| compound | symmetry | system | theory | remark | result | measured |
|---|---|---|---|---|---|---|
| β-Si$_{3}$N$_{4}$ | - | (0001) face, 5.9 Å thick film | GGA-PBEsol | - | ionization energy 6.21 eV | - |
| pyrite-type OsS2 | Pa-3 | Cl substituting for S, 1 in 32 | r²SCAN | doubtful: the average over energy may be far from the value at the Fermi level itself, and can even change the other way | electronic DOS in a window of about ±0.4 eV centered on the Fermi energy 0.052 states/eV per atom | - |
| Ge$_{3}$C | P$\bar{4}$m2, #115 | - | GFN1-xTB (tight binding) | - | electronic DOS in a window of about ±0.4 eV centered on the Fermi energy 0.050 states/eV per atom | - |
| RuCo$_{5}$ | C2/m, #12 | (100) face, 12.2 Å thick film | r²SCAN | doubtful: it includes the strain energy of another functional's geometry | surface formation energy 2.44 J/m^2 | - |
| MgO | Fm$\bar{3}$m, #225 | (110) face, 8.9 Å thick film | GGA-PBE | doubtful: it includes the strain energy of another functional's geometry | surface formation energy 2.16 J/m^2 | MgO (Fm-3m): mean surface energy 1 J/m² (298 K, in vacuum) |
| HfSnO$_{4}$ | Cmmm, #65 | - | HSE06@PBE | - | calculated direct gap E$_{g}$,dir 3.909 eV | - |
| VCoSi | Pnma | - | GGA-PBEsol | - | calculated bandgap 0.00 eV | - |
| CaF2-type NiSi$_{2}$ | - | Co-for-Ni substitution (CoNi), on 1 of 8 sublattice sites | GGA-PBEsol | - | ΔE$_{sub}$ -0.73 eV | - |
| hexagonal GaP | - | (10$\bar{1}$0) face, 13.3 Å thick film | PW91 | - | calculated direct gap E$_{g}$,dir 1.479 eV | GaP (P63mc): band gap 2.19 eV (nanostructure, film, 10 K, photoluminescence excitation) |
| wurtzite ZnTe | P63mc | (11-20) surface, 4.3 Å film | LDA | doubtful: it includes the strain energy of another functional's geometry | surface formation energy 0.37 J/m^2 | ZnTe (F-43m): surface energy 0.56 J/m² ((110) face, fracture energy, fracture experiments) |
| Cd$_{3}$HgS$_{2}$Se$_{2}$ | Pm, #6 | - | GGA-PBEsol | - | calculated energy gap between occupied and unoccupied states 0.158 eV | - |
| Bi$_{2}$Se$_{3}$ | Pnma, #62 | (001) face, 11.4 Å thick film | GGA-PBE | - | surface formation energy 0.21 J/m^2 | - |
| Nb$_{2}$VCN$_{2}$ | I4/mmm, #139 | (110) face, 4.3 Å thick film | r²SCAN | - | WF 3.19 eV | - |
| MoGeSi | Fdd2, #43 | (010) face, 6.6 Å thick film | r²SCAN | - | electronic DOS in a window of about ±0.2 eV centered on the Fermi energy 0.523 states/eV per atom | - |
| antifluorite Mg2Sn | Fm-3m | (111) surface, 15.7 Å film | GGA-PBEsol | doubtful: it includes the strain energy of another functional's geometry | surface formation energy 0.50 J/m^2 | - |
| TiSe2O6 | P21/c | - | B3LYP | - | calculated bandgap 4.27 eV | - |
| beta-SbO2 | C2/c | Ge substituting for Sb (4-fold site), 1 in 12 | r2SCAN+D3(BJ)-ATM | - | total spin moment per cell 1 μ_B; largest atomic spin magnetic moment 0.136 μ_B | - |
| MgHgIn$_{4}$S$_{8}$ | F$\bar{4}$3m, #216 | - | GGA-PBEsol | - | electron band mass 0.10 mₑ | - |
| beta-GaAlO$_{3}$ | - | neutral Al-on-Ga antisite (AlGa), 30-atom host supercell, chemical potentials taken from the elemental phases | PBE+D3 | doubtful: it includes the strain energy of another functional's geometry | E$_{form}$ -3.05 eV | - |
| BaSr$_{2}$HfTi$_{2}$O$_{9}$ | P$\bar{3}$m1, #164 | - | SevenNet-l3i5 (machine-learned potential) | doubtful: the cell and its end members may not have kept one structure | excess enthalpy over a mechanical mixture of P$\bar{3}$m1 Ba$_{3}$HfTi$_{2}$O$_{9}$ and P$\bar{3}$m1 Sr$_{3}$HfTi$_{2}$O$_{9}$ 4.047 meV/atom | - |
| Cs$_{2}$AgBiI$_{6}$ double perovskite | - | - | GGA-PBE | doubtful: it includes the strain energy of another functional's geometry | ΔH$_{f}$ -0.98 eV atom⁻¹ | - |
| WMoSeTe$_{3}$ | Pm, #6 | two-dimensional (2D) nanosheet, layer count 1 | PBE0@PBE | doubtful | electron affinity 3.20 eV | - |
| SnPt$_{2}$S$_{2}$Te$_{2}$Se$_{2}$ | - | two-dimensional (2D) nanosheet | LDA | - | ΔE$_{mix}$ vs. isostructural 2D SnPt$_{2}$S$_{2}$Se$_{4}$ and 2D SnPt$_{2}$S$_{2}$Te$_{4}$ 2.559 meV/atom | - |
| NbMoRu$_{6}$ | P4/mmm, #123 | neutral C interstitial ($\mathrm{C_{i}}$), +2% biaxial (001) strain, 32-atom supercell, elemental reference states | LAK | doubtful: it includes the strain energy of another functional's geometry | E$_{form}$ -0.78 eV | - |
| ZrWGa$_{6}$ | C2/m, #12 | Ge-for-Ga substitution (GeGa) (next to 8 Ga, 3 W and 1 Zr), with 5.56% germanium | GGA-PBE | - | electronic DOS in a window of about ±0.4 eV centered on the Fermi energy 0.348 states/eV per atom | - |
| LiGaO$_{2}$ | I4$_{1}$/amd, #141 | (001) face, 6.4 Å thick film | LDA | - | calculated bandgap 1.24 eV | bulk LiGaO2 (orthorhombic, Pna21): band gap 5.6 eV |
| Sn$_{2}$Ge$_{2}$H | - | two-dimensional (2D) nanosheet, outermost H replaced by Br | GGA-PBE | - | WF 5.71 eV | - |
| Be$_{3}$ZnSSe$_{3}$ | R3m, #160 | - | GGA-PBE | - | length of lattice vector a 7.411 Å; c 9.102 Å; ρ 4.158 g/cm^3; average distance from each atom to its closest neighbor 2.220 Å; average distance between Se and its 4 nearest neighbours 2.296 Å | - |
| SrCaSbI | P4/mmm, #123 | (110) face, 9.9 Å thick film | r2SCAN+D3(BJ) | - | ionization energy 3.66 eV | - |
| Ta$_{3}$Ni$_{2}$Si | Fd$\bar{3}$m, #227 | neutral vacancy on the Ta sublattice (VTa), 24-atom host supercell, chemical potentials taken from the elemental phases | GGA-PBE | doubtful: it includes the strain energy of another functional's geometry | E$_{form}$ 2.29 eV | - |
| rock-salt PbTe | Fm$\bar{3}$m, #225 | - | HSE06@PBE | - | calculated bandgap 1.10 eV | band gap 0.31 eV (direct) |
| InGaZnO$_{4}$ | R3m, #160 | F-for-O substitution (FO) (next to 1 Ga and 3 In), on 1 of 16 sublattice sites | SevenNet-0+D3(BJ) (machine-learned potential) | - | ΔE$_{sub}$ 0.04 eV | - |